Simulation summary

Compound; Symmetry; measured; Theory; Remark; Volume [Å³ per atom]
CsNO3; P31; volume = 18.00 Å³/atom (diffraction); rVV10; -; 17
K3CdB5O10; P21/c; volume = 13.75 Å³/atom (296 K, diffraction); rev-vdW-DF2; -; 14
demicheleite-(I) (bismuth sulfide iodide); Pnma; volume = 29.62 Å³/atom (diffraction); BEEF-vdW; -; 36
BiTeI (bismuth telluride iodide); P3m1; -; r2SCANh; -; 40
Ca2AlTaO6; P21/c; -; HSE06+D3; -; 11
Ba2SmInSe5; Cmc21; volume = 29.67 Å³/atom (153 K, diffraction); BEEF-vdW; -; 32
Tl2SnS3; C2/m; volume = 27.15 Å³/atom (diffraction); HSE06; -; 30
antigorite m = 17 (Mg48Si34O85(OH)62); -; -; PBE+D3; it relaxed far from the starting structure; 10
CrB-type niobium monoboride; -; volume = 11.39 Å³/atom (diffraction); HSE06; -; 11
wolframite-type indium tantalate; -; volume = 11.98 Å³/atom (diffraction); optB88-vdW; -; 12
Sc5Ge3; P63/mcm; -; vdW-DF2; -; 21
YAlO3; Pnma; YAlO3 (P63/mmc): volume = 12.34 Å³/atom (diffraction); PBE0; -; 10
Co2FeSi; Fm-3m; -; optB86b-vdW; -; 11
K2Mn(SO4)2·2H2O; P-1; volume = 11.94 Å³/atom (diffraction); revTPSS; -; 12
α-tantalum hemicarbide; P-3m1; volume = 13.77 Å³/atom (293 K, diffraction); MS2; -; 14
bixbyite lanthana; -; volume = 18.62 Å³/atom (diffraction); HSE06; -; 18